Benchmark for Sm2SiO4Te (Pbcm)

Volume
- calculated, r²SCAN: 15.48 Å³/atom
- expt.: 15.22 Å³/atom (diffraction)